First-principles data

Q: What does evGW0@r2SCAN give for a P_O center (site 2 of 2) in Y3ScO6 (R-3, rhombohedral) (1 in 24)?
A: The calculated widest gap near the Fermi level is 2.732 eV and the calculated gap between filled and empty levels is 2.242 eV.

Task: estimate the WC result for a neutral Rb_i center in Rb2Li4SbBi (Pmm2, orthorhombic) (32-atom cell).
Answer: calculated widest gap near the Fermi level 0.448 eV and calculated gap between filled and empty levels 0.000 eV

Q: What does HSE give for a Bi_Sn center (6-fold site) in a sheet of Sn2O3 (1 in 12)?
A: The calculated widest gap near the Fermi level is 2.573 eV, the calculated gap between filled and empty levels is 0.435 eV, the net spin moment of the cell is 1 μB and the largest spin moment on one atom is 0.112 μB.

In experiments on Si0.5Ge0.5 (alloy, amorphous), the optical gap is 1.43 eV (film, hydrogenated a-Si,Ge:H, about 50 at.% Ge, magnetron sputtered, Tauc plot).
Q: What does N12 give for SiGe (P21/m)?
A: The calculated widest gap near the Fermi level is 0.545 eV and the calculated gap between filled and empty levels is 0.545 eV.

Task: estimate the HSE result for a neutral V_S center in marcasite FeS2 (24-atom cell).
Answer: calculated widest gap near the Fermi level 1.359 eV and calculated gap between filled and empty levels 1.359 eV

Task: estimate the WC result for Ga2AlSb3 (Pmm2).
Answer: calculated widest gap near the Fermi level 0.289 eV and calculated gap between filled and empty levels 0.289 eV

In the lab, undoped MgSiO3 (enstatite, Pbca) shows a band gap of 8.8 eV (300 K, normal-incidence specular reflectance).
Task: estimate the GGA-PBEsol result for Pb substituting for Mg in akimotoite (MgSiO3) (R-3) (1 in 8).
Answer: calculated widest gap near the Fermi level 3.893 eV and calculated gap between filled and empty levels 3.893 eV

Experimentally, undoped In0.5Ga0.5P (alloy) has a band gap of 1.99 eV (13 K, direct).
Q: What does r²SCAN give for a Si_Ga center (site 2 of 2) in InGaP2 (P1, triclinic) (1 in 8)?
A: The calculated widest gap near the Fermi level is 1.390 eV and the calculated gap between filled and empty levels is 0.000 eV.

Q: What does B3PW91 give for a neutral V_As center in Al4P3As (Amm2, orthorhombic) (32-atom cell)?
A: The calculated widest gap near the Fermi level is 1.273 eV.

Task: estimate the GW (G0W0@HSE06) result for a P_Sb center in YCd2SbO6 (R3, rhombohedral) (1 in 4).
Answer: calculated widest gap near the Fermi level 3.721 eV and calculated gap between filled and empty levels 3.721 eV

Task: estimate the HSE result for La3InO6 (Cmc2_1, orthorhombic).
Answer: calculated widest gap near the Fermi level 4.358 eV and calculated gap between filled and empty levels 4.358 eV

Experimentally, ScNbO4 (P2/c) has an optical gap of 4.8 eV (from a fit with excitons, not a Tauc plot, at room temperature, by diffuse reflectance, on a powder).
Task: estimate the DD-r2SCANH result for a Li_Sc center in wolframite-type ScNbO4 (P2/c, monoclinic) (1 in 8).
Answer: calculated widest gap near the Fermi level 2.907 eV, calculated gap between filled and empty levels 2.731 eV, net spin moment of the cell 2 μB and largest spin moment on one atom 0.834 μB

Q: What does GGA-PBEsol give for a neutral Pb vacancy in Sr4PbO5 (I4) (40-atom cell) (remark: doubtful)?
A: The calculated widest gap near the Fermi level is 1.733 eV.

Q: What does HSE give for Ga4NPAs2 (I-42m)?
A: The calculated widest gap near the Fermi level is 1.037 eV and the calculated gap between filled and empty levels is 1.037 eV.

Task: estimate the B3PW91 result for a neutral Nb vacancy in LiSc2NbO6 (R3) (40-atom cell).
Answer: calculated widest gap near the Fermi level 2.526 eV, calculated gap between filled and empty levels 1.946 eV, net spin moment of the cell 5 μB and largest spin moment on one atom 0.704 μB

Experimentally, undoped YVO4 (I41/amd) has a band gap of 3.8 eV.
Q: What does GW (G0W0@r2SCAN) give for an Au_Y center in YVO4 (I4_1/amd, tetragonal) (1 in 6)?
A: The calculated widest gap near the Fermi level is 2.435 eV and the calculated gap between filled and empty levels is 2.160 eV.